DFT results

## LaYGa2S6 (P4/mmm)
SevenNet-l3i5 (machine-learned potential) results
remark: without LO-TO splitting
highest-frequency Γ mode without LO–TO splitting: 361 cm⁻¹

## TiTaNbC₃ (I4mm, no. 107), -0.8% equibiaxial strain in (001)
MS2 results
DOS within ~0.2 eV of E_F: 0.323 states/eV per atom

## Ti2WVO8 (Cmmm)
DFT-PBEsol results
remark: not the ground state
DOS within ~0.4 eV of E_F: 0.492 states/eV per atom
spin polarisation near the Fermi level: 40.97 %
maximum local spin moment: 1.363 μ_B

## TiSi (P4/nmm)
SCAN results
DOS within ~0.2 eV of E_F: 0.968 states/eV per atom

## Ca₃LaTaAl₃O₁₂ (Amm2, no. 38)
DFT-r2SCAN results
remark: doubtful: it includes the strain energy of another functional's geometry
formation enthalpy: -3.3 eV/atom

## CoAu2Cu (C2/m), +2.25% shear strain between [100] and [010]
DFT-PBEsol results
⟨d_NN⟩: 2.653 Å
minimum first-shell coordination distance d_min of Cu: 2.666 Å
maximum first-shell Cu–neighbour separation r_max: 2.828 Å

## Sr₂ZrRuO₆ (P4/mmm, no. 123)
DFT-PBE results
DOS within ~0.2 eV of E_F: 0.231 states/eV per atom
spin polarisation near the Fermi level: -69.99 %
maximum local spin moment: 1.405 μ_B

## Ba₃HfSn₂O₉ (Cmmm, no. 65)
MACE-MPA-0 (machine-learned potential) results
formation enthalpy: -2.7 eV/atom

## SnSi₂CGe₂ (Cm, no. 8)
DFT-r2SCAN results
volume per atom: 19 Å³ per atom

## InCu₃O₂ (R3̄m, no. 166)
WC results
formation enthalpy: -0.4 eV/atom

## Li₂CdSiO₄ (C2/m, no. 12), +2.4% equibiaxial strain in (001)
DFT-PBEsol results
remark: doubtful
directionally averaged hole effective mass (harmonic mean): 1.329 m0

## In₃B₅As₈ (Pm, no. 6)
PBE+D3(BJ) results
remark: doubtful: it includes the strain energy of another functional's geometry
formation enthalpy: 0.3 eV/atom

## WMoBi₂Cl₂ (P6̄m2, no. 187)
DFT (LDA) results
net magnetization: 0.0 μB per atom

## Cd2AsCl (P3m1), -2.4% biaxial strain in the (0001) plane
DFT-PBE results
lowest zone-centre optic mode frequency (negative when imaginary): 29.32 cm⁻¹

## WReSe₄ (Pm, no. 6)
PBE+D3(BJ) results
average Se-site bond length (3 nearest neighbors): 2.550 Å

## Zn4InAlO7 (P63/mmc)
SevenNet-0 (machine-learned potential) results
elastic tensor component C44: 42.08 GPa

## TiNbSiGe (Pmm2)
DFT-PBE results
volume per atom: 16 Å³ per atom

## ordered MoS₀.₂₅Te₁.₇₅ (Pm, no. 6)
HSE06@PBE results
calculated energy gap: 1.0 eV

## wurtzite GaN (P63mc), +3% biaxial strain in the (0001) plane
PBE+D3 results
electron band mass: 0.15 m0
expt.: unstrained GaN (wurtzite, P63mc): electron mass 0.2 m_e (at band edge)

## MgZn2O3 (P3m1), +1.5% biaxial strain in the (0001) plane, other dimensions held
SCAN results
calculated energy gap: 1.6 eV
expt.: MgZn2O3 (alloy, P63mc): band gap 3.99 eV (film, optical transmission)

## In₂AlGaO₆ (Cm, no. 8), ε_biax = -4.5% in the (100) plane, all other strains zero
SevenNet-0 (machine-learned potential) results
energy difference ΔE with respect to the unstrained lattice: 57.63 meV atom⁻¹
⟨σ_∥⟩ (tension positive): -17.64 GPa

## Sr₂HfRuO₆ (C2/m, no. 12)
DFT-PBE results
DOS within ~0.2 eV of E_F: 0.282 states/eV per atom
spin polarisation near the Fermi level: -98.91 %

## Sn₃S₄Se₂, 2D sheet, biaxial strain ε_∥ = +1.5%
HSE06@PBE results
remark: doubtful
E_vac − E_VBM: 6.7 eV

## Pb₄CGe₃ (Amm2, no. 38)
PBE+D3(BJ) results
DOS within ~0.2 eV of E_F: 0.270 states/eV per atom

## ordered SnS₁.₅Se₀.₅ (Cm, no. 8)
PET-OMAD-S+D3(BJ) (machine-learned potential) results
volume per atom: 22 Å³ per atom

## Pb₂ZrTiO₆ (P4mm, no. 99), uniaxially strained by -3% along [110]
DFT-PBEsol results
remark: doubtful: it relaxed to a cell whose proportions differ from the given one's by over 8%
calculated energy gap: 1.7 eV

## BiYAl₂O₆ (I4̄2m, no. 121), at 4 gigapascals
DFT-PBEsol results
a-axis length: 5.200 Å
c: 7.505 Å
crystal density: 7.328 g/cm3
⟨d_NN⟩: 1.977 Å
average Y-site bond length (4 nearest neighbors): 2.316 Å

## Ni8In2As (P4/mmm)
DFT-PBE results
net magnetization: 0.0 μB per atom

## Pt₄GeV (P6̄m2, no. 187), -1.2% equibiaxial strain in (0001)
DFT (LDA) results
DOS within ~0.2 eV of E_F: 0.996 states/eV per atom
spin polarisation near the Fermi level: 29.93 %
maximum local spin moment: 0.821 μ_B

## ferroelectric LiNbO3 (R3c), +2.4% uniaxial strain along [11-20]
GLLB-SC results
calculated smallest direct gap: 5.915 eV
expt.: unstrained LiNbO3 (R3c): smallest direct gap 4.3 eV (single crystal, 298 K, direct transition)

## InBP₂ (P4̄m2, no. 115)
DFT-PBE results
a-axis length: 3.595 Å
c: 5.589 Å
crystal density: 4.313 g/cm3
⟨d_NN⟩: 2.188 Å
minimum first-shell coordination distance d_min of In: 2.502 Å
maximum first-shell In–neighbour separation r_max: 2.502 Å

## Cs2CuInCl6 (P-3m1)
PET-OMAD-S (machine-learned potential) results
lowest zone-centre optic mode frequency (negative when imaginary): -46.51 cm⁻¹